Computed values

When FeSi2 in P4/mmm is calculated with DFT-r2SCAN (remark: metallic, and in good metals electrons carry most of the heat), the bulk over shear modulus is 1.40, the longitudinal sound speed is 8.71 km/s, the transverse sound speed is 5.26 km/s, the mean sound speed is 5.82 km/s, the Debye temperature is 751 K and the minimum lattice thermal conductivity is 2.0 W/(m K). Experimentally, FeSi2 (Cmce) has a mean speed of sound of 5.663 km/s (average sound velocity) and a Debye temperature of 613 K (calorimetric). We ran r2SCAN+U+rVV10 shifted to the HSE06 gap on FeF2·2H2O in #12 and found that its refractive index at long wavelengths is 1.51, its electronic permittivity is 2.27, its refractive index at 589 nm is 1.52, its birefringence at long wavelengths is 0.054, its birefringence at 589 nm is 0.054 and its Abbe number is 72.